Calculated properties

We ran DFT-PBEsol on ZrSi2 in Cmcm and found that its volume per atom is 16.3 Å3/atom. In the lab, ZrSi2 (Cmcm) shows a volume of 16.79 Å³/atom (diffraction).